Computed values

Calculations on HgGa2Se4 (P-42m) with evGW0@r2SCAN yield a theoretical lowest direct band-gap energy E_dir of 1.750 eV. In the lab, HgGa2Se4 (thiogallate, I-4) shows a smallest direct gap of 1.95 eV (300 K, optical).
With HSE06+D3(BJ), we obtain for ordered InTe0.5Se0.5 (P1) an E_mix (ref. InSe and InTe, both C2/m) of 15.58 meV atom⁻¹.
With HSE06, we obtain for Ni2Sc2Si (Immm) a D(E) averaged from about 0.2 eV below to about 0.2 eV above E_F of 0.458 states/eV per atom.
With HSE06, we obtain for V4Zr4SiGe3 (I4mm) a D(E) averaged from about 0.4 eV below to about 0.4 eV above E_F of 0.341 states/eV per atom.
With HSE06+D3(BJ), we obtain for 1T-TiTe2 (ε_[1-100] = +1.5%, uniaxial) a D(E) averaged from about 0.2 eV below to about 0.2 eV above E_F of 0.321 states/eV per atom, a ⟨v_F⟩ of 5.238 10⁵ m/s, a strain energy per atom of 1.670 meV atom⁻¹ and a uniaxial stress (+ tensile, − compressive) of 1.457 GPa.
Calculations on ScRhPtIn (I-4m2) with HSE06 yield a D(E) averaged from about 0.2 eV below to about 0.2 eV above E_F of 0.223 states/eV per atom and a ⟨v_F⟩ of 9.069 10⁵ m/s.
Calculations on NaAlSe2S (Cm) (on the lattice of NaTlSe2S) with HSEsol yield a theoretical lowest direct band-gap energy E_dir of 1.329 eV.
Calculations on AlCuTe2 (Pm) (pressure: 1.5 GPa) with HSE06+D3 (remark: doubtful) yield a lowest zone-center optical phonon frequency (negative if imaginary) of 35.68 cm⁻¹.
Calculations on orthorhombic perovskite InYO3 (strained +1.5% in shear between [001] and [010]) with HSE06 yield a theoretical energy gap of 4.29 eV. Measurements on unstrained InYO3 (P63cm) find a band gap of 3.8 eV (powder, diffuse reflectance edge).
Calculations on Al5InN4As2 (R3) (+0.8% isotropic strain within the (0001) plane) with HSE06 yield a theoretical lowest direct band-gap energy E_dir of 2.375 eV.
Calculations on NiSi (P4/nmm) with PET-OMat-S (machine-learned potential) yield an enthalpy of formation of -0.45 eV/atom. When NiSi (Pnma) is measured, the formation enthalpy is -89.6 kJ/mol (298 K).
With PBEsol, we obtain for CSi7 (Pmm2) a volume per atom of 17.1 Å³ per atom.
With HSE06, we obtain for Ti2Pd2GeSi (R3m) a theoretical lowest direct band-gap energy E_dir of 1.661 eV.
With PBEsol, we obtain for Al2SnFe3 (P4/mmm) a magnetic moment of 0.19 μB per atom.
With PET-OMat-S (machine-learned potential), we obtain for CaZnC2N4 (R-3m) (1 + 1 superlattice) an elastic constant C44 of 8.93 GPa, a polycrystalline Poisson's ratio ν (Hill average) of 0.407, a longitudinal sound velocity v_l (polycrystalline) of 5.886 km/s, an aggregate shear-wave velocity V_S of 2.331 km/s and a Θ_D (elastic) of 335.6 K.
With AM05, we obtain for Cu3Ir (Pmmm) a volume per atom of 12.2 Å³ per atom.
With LDA (VWN), we obtain for Cu2ZrCa (P4/mmm) (remark: doubtful) a ⟨v_F⟩ of 2.844 10⁵ m/s.
With MACE-MPA-0+D3(BJ) (machine-learned potential), we obtain for AlGaNP (P3m1) an enthalpy of formation of -0.49 eV/atom.
With r2SCAN, we obtain for Sc3Sb2Se (Immm) (-1.2% uniaxial strain along [100]) a D(E) averaged from about 0.2 eV below to about 0.2 eV above E_F of 0.366 states/eV per atom, a strain energy per atom of 1.029 meV atom⁻¹ and a uniaxial stress (+ tensile, − compressive) of -1.197 GPa.
With PBEsol, we obtain for SnPb2SrO (P4/mmm) an enthalpy of formation of -0.83 eV/atom.
With r2SCAN, we obtain for La2TeH4 (R-3m) (remark: without LO-TO splitting) an ω_max(Γ) of 1009 cm⁻¹.
Calculations on B2 AlCo (Pm-3m) (strained +1.5% in shear between [001] and [110]) with r2SCAN yield a D(E) averaged from about 0.2 eV below to about 0.2 eV above E_F of 0.398 states/eV per atom, a ⟨v_F⟩ of 3.128 10⁵ m/s, a strain energy per atom of 1.257 meV atom⁻¹ and a shearing stress (τ) of 2.419 GPa.
Calculations on Ga3B2NP4 (R3m) with SCAN+rVV10 yield a volume per atom of 14.7 Å³ per atom.
Calculations on BiGaCdSe (R3m) with PBEsol yield a volume per atom of 29.9 Å³ per atom.
With HSE06+D3(BJ), we obtain for Mo3VS2Se6 (P3m1) a largest atomic spin magnetic moment of 1.138 Bohr magnetons.
With N12, we obtain for Ca3Se2Te (P-3m1) (remark: without LO-TO splitting) an ω_max(Γ) of 240 cm⁻¹.
Calculations on Mg4BeS3Te2 (R3m) with SevenNet-l3i5 (machine-learned potential) yield a volume per atom of 25.4 Å³ per atom.
With PBEsol, we obtain for Ni2Fe4Ti3Hf3 (I4/mmm) a longitudinal sound velocity v_l (polycrystalline) of 5.053 km/s, an aggregate shear-wave velocity V_S of 2.338 km/s and a Θ_D (elastic) of 326.1 K.
Calculations on CaLa2InN (P4/mmm) (on the lattice of SrLa2InN) with MS-B86bl yield a D(E) averaged from about 0.2 eV below to about 0.2 eV above E_F of 0.442 states/eV per atom.
With PBEsol+SOC, we obtain for CuAg2Nb (P4/mmm) (remark: doubtful: a missing or small moment may come from starting with too little spin, or none) a magnetic moment of 0.00 μB per atom.
Calculations on ZnNiBa2As2 (P-6m2) with PET-OMat-S (machine-learned potential) yield an enthalpy of formation of -0.71 eV/atom.
Calculations on Zn2Cd2SeTe3 (P-4m2) with LDA yield a hole effective mass m_h* harmonically averaged over directions of 0.145 m₀, a G_H of 19.64 GPa, an E_VRH of 52.47 GPa, an elastic constant C11 of 84.68 GPa and an elastic constant C12 of 29.61 GPa.